[DFT-r2SCAN] wurtzite Si0.5Ge0.5 (remark: without LO-TO splitting): ω_max(Γ) = 413 cm-1; vs experiment: Si0.5Ge0.5 (diamond-type random alloy, Fd-3m): highest zone-centre phonon 490 cm⁻¹ (film, 300 K, Raman scattering)